Simulation summary

cubic FeBaO3
functional: r2SCAN meta-GGA
volume per atom: 12 Å³ per atom
measured: FeBaO3 (R3m): volume 13.08 Å³/atom (293 K, diffraction)

rhombohedral FeF3 in R32, No. 155
functional: r2SCAN+U
volume per atom: 12 Å³ per atom
measured: FeF3 (R-3c): volume 12.98 Å³/atom (diffraction)

trigonal Co15Ca2Br2 in P-3, No. 147
functional: r2SCAN meta-GGA
volume per atom: 16 Å³ per atom

tetragonal Al2BaO4 in I-4, No. 82
functional: r2SCAN meta-GGA
misfit strain for the best symmetry-preserving match to Si(001): 0.5 %
smallest commensurate supercell area on Si(001) with at most 2% strain: 30 Å²
epitaxial strain on Si(001) (best simple symmetry-preserving lattice match): 0.5 %
lattice mismatch strain with Si(001) at the best simple match: 0.5 %

tetragonal GaMn2Y2Si in P4mm, No. 99
functional: r2SCAN meta-GGA
ΔEf: -0.6 eV per atom

NaMn2GaO4 in I-4
functional: r2SCAN meta-GGA
ΔEf: -1.9 eV per atom

tetragonal MgBaSiO4 in I-4, No. 82
functional: r2SCAN meta-GGA
volume per atom: 16 Å³ per atom

rock-salt MnO
functional: r2SCAN+U
highest magnetic moment on any atom: 4.25 μB
Js: 0.00 T
energetic preference for ferromagnetism over the lowest-lying alternative ordering: -71 meV per magnetic atom
measured: ordered moment 4.79 μB (for Mn)

B20 MnSi in P2_13, No. 198
functional: r2SCAN meta-GGA
density ρ: 5.83 g/cm3
E_hull (compound itself excluded from the hull): -16 meV atom⁻¹
cohesive energy Ec: 4.28 eV per atom
electronic DOS g(EF): 0.25 per eV per atom
measured: density 5.9 g/cm³ (given as specific gravity)

tetragonal Ni3Mn2Ge in I4/mmm, No. 139
functional: r2SCAN meta-GGA
highest magnetic moment on any atom: 3.82 μB
Js: 1.50 T
abs(P(EF)): 26 %
energetic preference for ferromagnetism over the lowest-lying alternative ordering: 10 meV per magnetic atom

LiNbO3-type FeGaO3 in R3c
functional: r2SCAN+U
misfit strain for the best symmetry-preserving match to Co(0001): 1.8 %

Ruddlesden-Popper MnSr2O4
functional: r2SCAN meta-GGA
highest magnetic moment on any atom: 2.43 μB
Js: 0.00 T
energetic preference for ferromagnetism over the lowest-lying alternative ordering: -70 meV per magnetic atom
measured: ordered moment 2.42 μB (K2NiF4 type, for Mn, along c, neutron diffraction)

Mg2NiCo2Se5 in P-4m2
functional: r2SCAN meta-GGA
density ρ: 4.52 g/cm3
E_hull (compound itself excluded from the hull): 56 meV atom⁻¹
cohesive energy Ec: 3.74 eV per atom
electronic DOS g(EF): 0.18 per eV per atom

MnCo in Pm-3m
functional: r2SCAN meta-GGA
highest magnetic moment on any atom: 3.02 μB
Js: 2.05 T
abs(P(EF)): 85 %
energetic preference for ferromagnetism over the lowest-lying alternative ordering: 78 meV per magnetic atom

monoclinic Co5Si2 in C2/m, No. 12
functional: r2SCAN meta-GGA
volume per atom: 11 Å³ per atom

cubic MnCo2Ge in Fm-3m, No. 225
functional: r2SCAN meta-GGA
volume per atom: 11 Å³ per atom

cubic Al2BeO4 in Fd-3m, No. 227
functional: r2SCAN meta-GGA
calculated VBM–CBM gap: 7.6 eV
measured: Al2BeO4 (chrysoberyl, Pnma): band gap 9.0 eV (single crystal)

tetragonal Co4MnSiB2 in I4/mcm, No. 140
functional: r2SCAN meta-GGA
misfit strain for the best symmetry-preserving match to Si(001): 2.1 %
smallest commensurate supercell area on Si(001) with at most 2% strain: 222 Å²
epitaxial strain on Si(001) (best simple symmetry-preserving lattice match): 2.1 %
lattice mismatch strain with Si(001) at the best simple match: 2.1 %

Heusler AlMnNi2
functional: r2SCAN meta-GGA
calculated VBM–CBM gap: 0.0 eV

hexagonal Sc2CBr in P6_3/mmc, No. 194
functional: r2SCAN meta-GGA
density ρ: 4.45 g/cm3
E_hull (compound itself excluded from the hull): -32 meV atom⁻¹
cohesive energy Ec: 5.43 eV per atom
electronic DOS g(EF): 0.57 per eV per atom

LaMnSbO in P4/nmm
functional: r2SCAN+rVV10
ΔEf: -2.0 eV per atom

SrZn(CO3)2 in P-4n2
functional: r2SCAN meta-GGA
misfit strain for the best symmetry-preserving match to Ge(001): 0.9 %

LiF
functional: HSE06 hybrid DFT
calculated VBM–CBM gap: 11.7 eV
measured: band gap 13.6 eV (direct)

NdMnSiH in P4/nmm
functional: r2SCAN meta-GGA
misfit strain for the best symmetry-preserving match to Fe(001): 0.1 %
smallest commensurate supercell area on Fe(001) with at most 2% strain: 16 Å²
epitaxial strain on Fe(001) (best simple symmetry-preserving lattice match): 0.1 %
lattice mismatch strain with Fe(001) at the best simple match: 0.1 %